Computed values

Calculations on a 2D form of SeMoO6 (on the lattice of WMoO6) with HSEsol yield a theoretical VBM–CBM gap of 0.00 eV.
Calculations on LiAc4HgGe2 (R-3m) with PET-MAD-S 1.6 (machine-learned potential) (remark: without LO-TO splitting) yield a maximum zone-center phonon frequency (no LO-TO splitting) of 253 cm⁻¹.
With PET-MAD-S 1.6 (machine-learned potential), we obtain for indium aluminum antimonide (In4AlSb5) (R3m) a volume per atom of 33.8 Å³ per atom.
Calculations on tetragonal BaTiO3 (P4mm) (+2% biaxial strain in the (110) plane, other dimensions held) with PBEsol yield a strain energy Es of 9.007 meV/atom and an average in-plane normal stress (+ tensile, − compressive) of 5.804 GPa.
Calculations on In3Al2GaP3As3 (Cm) (-3% uniaxial strain along [001]) with PET-OMat-S (machine-learned potential) yield a strain energy Es of 6.602 meV/atom and a stress along the uniaxial loading direction (positive for tension) of -2.769 GPa.
Calculations on 2H-WSe2 (P63/mmc) (+2.4% biaxial strain in the (0001) plane, other dimensions held) with GFN1-xTB (tight binding) yield a strain energy Es of 13.37 meV/atom and an average in-plane normal stress (+ tensile, − compressive) of 4.500 GPa.
Calculations on Ga5Al3As2Sb6 (Pm) with PET-OMat-S+D3(BJ) (machine-learned potential) yield a ΔEf of -0.12 eV atom⁻¹.
Calculations on barium calcium antimonide (BaCa2Sb2) (Cmc21) with PBE yield a volume per atom of 36.9 Å³ per atom.
With r2SCAN, we obtain for Ti4CN3 (Pmmm) (at 12 GPa) a density of states N(E) averaged over approximately EF ± 0.4 eV of 0.343 states/eV per atom.
With PBE, we obtain for gallium aluminum nitride (Ga4AlN5) (I-4m2) (+1.5% biaxial strain in the (100) plane) a theoretical direct band gap of 1.687 eV. In the lab, Al0.2Ga0.8N (alloy, P63mc) shows an optical gap of 3.88 eV (film, n-type, on sapphire, from transmission cut-off near 320 nm, nominal composition, optical transmission).
With PBE, we obtain for calcium cobalt arsenide (Ca2Co12As7) (P-3) a largest on-site spin moment of 0.370 μB.
Calculations on beta-Sb2Te3 (C2/m) with LDA yield a volume per atom of 31.1 Å³ per atom. Measurements on Sb2Te3 (R-3m) find a volume of 31.97 Å³/atom (302 K, diffraction).
With r2SCAN, we obtain for Ge3SiO8 (P2/m) (at 10 GPa) a theoretical VBM–CBM gap of 3.55 eV.
With MACE-MPA-0 (machine-learned potential), we obtain for RbNiP3O9 (R3) an elastic stiffness constant C44 of 34.92 GPa, a νH of 0.191, a longitudinal sound speed in the polycrystalline material of 5.177 km s⁻¹, a vt (polycrystal) of 3.201 km s⁻¹ and an elastic-constant Debye temperature TD of 420.1 K.
With PBE, we obtain for CdZn3S2Se2 (P3m1) a hole eff. mass (directional harmonic avg.) of 0.337 m_0, a Voigt–Reuss–Hill shear modulus of 24.40 GPa, a VRH Young's modulus of 64.07 GPa, an elastic stiffness constant C11 of 88.97 GPa and an elastic stiffness constant C12 of 41.39 GPa.
With r2SCAN, we obtain for indium aluminum phosphide (InAlP2) (P-4m2) (+0.8% biaxial strain in the (001) plane) a strain energy Es of 1.037 meV/atom and an average in-plane normal stress (+ tensile, − compressive) of 0.895 GPa.